| Compound | Symmetry | System | Method | Remark | Result | experiment |
|---|---|---|---|---|---|---|
| ordered Cd₀.₂Hg₀.₈Se₀.₂Te₀.₈ | Imm2, #44 | -2% biaxial strain in the (001) plane | r²SCAN | - | cell length a 4.501 Å; unit cell dimension b 22.48 Å; c lattice constant 6.655 Å; volumetric mass density 7.416 g/cc; mean nearest-neighbor separation 2.760 Å; smallest first-neighbour distance of cadmium 2.680 Å | - |
| Na2InH5 | P4/mmm | - | HSE06 | - | theoretical band gap Eg 1.49 eV | - |
| vacancy-ordered double perovskite cesium hexachlorostannate | - | - | AM05 | - | mean atomic volume 33.8 A^3/atom | volume 30.77 Å³/atom (diffraction) |
| Ag₃PO₄ (silver phosphate) | Pnma, #62 | - | LDA | - | theoretical direct band gap 0.159 eV | - |
| SrCu3InTe4 | Ama2 | - | TASK | - | electron effective mass m* 0.54 m0 | - |
| Ni₃CoFe | Cmcm, #63 | - | r²SCAN | - | density of states N(E) averaged over approximately EF ± 0.2 eV 0.657 states/eV per atom; degree of spin polarisation around EF -56.29 %; maximum local spin moment 3.008 μ_B | - |
| Zr2TiBi | Cmcm | -1.5% uniaxial strain along [001] | r²SCAN | - | density of states N(E) averaged over approximately EF ± 0.2 eV 0.997 states/eV per atom | - |
| HfTiNi4Si4 | Cmmm | - | MACE-MPA-0 (machine-learned potential) | - | minimum optical phonon frequency ω_min at the Γ point (imaginary modes negative) 94.53 cm^-1 | - |
| BiBa₂Br | R3̄m, #166 | - | r²SCAN | - | electron effective mass m* 0.42 m0 | - |
| Ir₈Fe | I4/mmm, #139 | - | r²SCAN | - | degree of spin polarisation around EF 13.43 %; maximum local spin moment 3.087 μ_B | - |
| sanmartinite (zinc tungstate) | - | - | HSE06 | - | mean atomic volume 11.1 A^3/atom | volume 11.03 Å³/atom (diffraction) |
| AgNi2InSb | P3m1 | - | mBEEF | - | theoretical band gap Eg 0.00 eV | - |
| RhPrSi | P4/nmm, #129 | - | r²SCAN | doubtful: the cell isn't fully relaxed | mean atomic volume 19.7 A^3/atom | - |
| InCoSr | Pnma, #62 | - | PBEsol | - | density of states N(E) averaged over approximately EF ± 0.4 eV 1.089 states/eV per atom; arithmetic mean of the Voigt and Reuss shear moduli 22.71 GPa; polycrystalline Young's modulus (Hill) 60.22 GPa; νH 0.326; longitudinal sound velocity vl (polycrystalline) 3.662 km s⁻¹; polycrystalline transverse sound velocity 1.861 km s⁻¹ | - |
| MoW₄TaAs₆ | P3m1, #156 | +1.6% uniaxial strain along [0001] | r²SCAN | - | mean transverse normal strain -0.938 % | - |
| Al₂Ti₅C₃ MAX phase | - | +2% uniaxial strain along [11-20] | PBEsol | - | density of states N(E) averaged over approximately EF ± 0.2 eV 0.337 states/eV per atom; strain energy Es 4.938 meV/atom; longitudinal stress in uniaxial tension (+) or compression (−) 6.092 GPa | - |
| ordered Ba₀.₅Ca₀.₅Mg₂Sb₂ | Cmme, #67 | - | PBEsol | - | formation enthalpy -0.65 eV per atom | - |
| MoTiNbS₆ | P3m1, #156 | -2% biaxial strain in the (0001) plane | r2SCAN+D3(BJ) | - | theoretical band gap Eg 0.00 eV | - |
| TeO₂ (tellurium dioxide) | P4₂/mbc, #135 | - | rev-vdW-DF2 | - | median optical transition energy 5.804 eV | - |
| Zn₂Mg₄STe₅ | P3m1, #156 | - | LDA | - | mean atomic volume 23.4 A^3/atom | - |
| PdSrH₆ | R3̄m, #166 | - | HSE06 | - | onset energy of strong light absorption (abs. coeff. 10/μm) 3.637 eV; optical reflectivity at a wavelength of 589 nm 15.27 %; real refractive index (589 nm) 2.283; k at 589 nm 0.000; real refractive index (193 nm) 1.644; k at 193 nm 1.178 | - |
| BeMgGe₂P₄ | I4̄, #82 | - | PBEsol | - | mean atomic volume 19.5 A^3/atom | - |
| Ga₂AlCu₄BS₈ | C2, #5 | - | PBE0 | - | theoretical band gap Eg 3.45 eV | - |
| ordered Ta₀.₅Nb₀.₅N | Cm, #8 | - | WC | - | density of states N(E) averaged over approximately EF ± 0.2 eV 0.270 states/eV per atom | - |
| Zn₃Hg₃CdTe₇ | R3m, #160 | - | r²SCAN | - | electron effective mass m* 0.04 m0 | - |
| rock-salt BaO | Fm-3m | - | optPBE-vdW | - | bulk modulus 71 GPa | bulk modulus 66.2 GPa (halite, 298 K, isothermal, K' fixed at 5.7) |
| BiWTi₂Zr₄ | Amm2, #38 | - | SOGGA11 | - | theoretical band gap Eg 0.00 eV | - |
| C₄H₁₂Br₄FeP | F4̄3m, #216 | at 1.5 GPa | r2SCAN+D3(BJ) | - | directionally averaged hole effective mass (harmonic mean) 0.934 m0; maximum local spin moment 3.836 μ_B | - |
| AgNi₆Rh | P4/mmm, #123 | - | PET-OMat-S (machine-learned potential) | - | arithmetic mean of the Voigt and Reuss shear moduli 78.53 GPa; polycrystalline Young's modulus (Hill) 206.1 GPa; elastic stiffness coefficient c11 249.7 GPa; elastic stiffness coefficient c12 148.7 GPa; elastic stiffness coefficient c13 151.2 GPa; elastic stiffness coefficient c33 245.4 GPa | - |
| Ga₄NPSb₂ | R3m, #160 | - | PBEsol | - | theoretical band gap Eg 0.00 eV | - |
| Sc2BC2 | I4/mmm | - | MACE-MPA-0 (machine-learned potential) | without LO-TO splitting | highest phonon wavenumber at q = 0 (without LO–TO splitting) 1326 cm^-1 | - |
| LuKTe₂ | R3̄m, #166 | - | PBEsol | - | static dielectric constant κ 13.4 | - |